Formula, Space group, Theory, Calculated minimum direct band gap [eV], experimental value
monoclinic C4Se6, "P2_1/c, No. 14", PBEsol+D3, 1.189, -
2H-ScCuO2, "P6_3/mmc, No. 194", DD-r2SCANH, 4.051, "ScCuO2 (3-layer polytype, R-3m): optical gap = 3.88 eV (powder, UV-vis absorption spectra)"
orthorhombic beryllium silicon nitride, "Pca2_1, No. 29", mBJ, 6.260, -
CdHg3Te4, Pmn21, M06-SX, 0.460, -